## rhombohedral Bi2Se3 (space group R-3m)
rev-vdW-DF2 results
volume: 29 Å³ per atom
experimental value: volume 28.38 Å³/atom (diffraction)

## tetragonal Ti₂Au₂AlTl (space group P4̄m2)
MS1 results
volume: 20 Å³ per atom

## monoclinic TlSbP₂S₆ (space group P2₁)
r²SCAN results
volume: 25 Å³ per atom

## tetragonal Pd₆SbTe₂ (space group I4mm), -1% biaxial strain in the (001) plane
PBEsol results
volume: 18 Å³ per atom

## tetragonal Ag₆CdGa (space group P4/mmm)
PBEsol results
volume: 17 Å³ per atom

## orthorhombic Mn₅Ga₆ (space group Immm)
HSE06 results
remark: doubtful: it relaxed to a cell whose proportions differ from the given one's by over 8%
volume: 17 Å³ per atom

## Na2NbVS4 (space group P-6m2)
LDA results
volume: 16 Å³ per atom

## K6H4ClF (space group C2/m)
PET-MAD-S 1.6 (machine-learned potential) results
volume: 23 Å³ per atom